{"compound": "Co6ZnGe", "space_group": "P4/mmm, #123", "system": "no spin", "method": "r2SCAN meta-GGA", "density of states within about 0.2 eV of the Fermi level [states/eV per atom]": 1.662, "energy relative to the ferromagnetic start [meV per Co atom]": 472.3}
{"compound": "Na2LiSbTe4", "space_group": "I-4, #82", "method": "HSE06 hybrid DFT", "computed smallest direct gap [eV]": 0.818, "hole mass (harmonic mean over directions) [m_e]": 0.632}
{"compound": "ZnV2O4", "space_group": "I41/amd", "method": "SOGGA", "computed band gap [eV]": 0.00}
{"compound": "Y2ScBN4", "space_group": "Pmmm, #47", "method": "PET-MAD-S 1.6 (machine-learned potential)", "energy of formation [eV/atom]": -0.80}
{"compound": "SnSSe", "space_group": "P63mc", "method": "rev-vdW-DF2", "volume [Å³/atom]": 24.5}
{"compound": "hafnium(IV) oxide", "space_group": "Pbcn, #60", "system": "+1.5% uniaxial strain along [001], other dimensions held", "method": "GW (G0W0 from r2SCAN)", "computed smallest direct gap [eV]": 6.750, "expt.": "unstrained HfO2 (monoclinic, P21/c): smallest direct gap = 5.61 eV (powder, 300 K, diffuse reflectance)"}
{"compound": "Sn2ZnS3", "space_group": "I4/mmm, #139", "method": "rVV10", "density of states within about 0.2 eV of the Fermi level [states/eV per atom]": 0.084}
{"compound": "Mg2SnZnO4", "space_group": "P2/m, #10", "system": "at 16 GPa", "method": "r2SCAN meta-GGA", "volume [Å³/atom]": 10.3}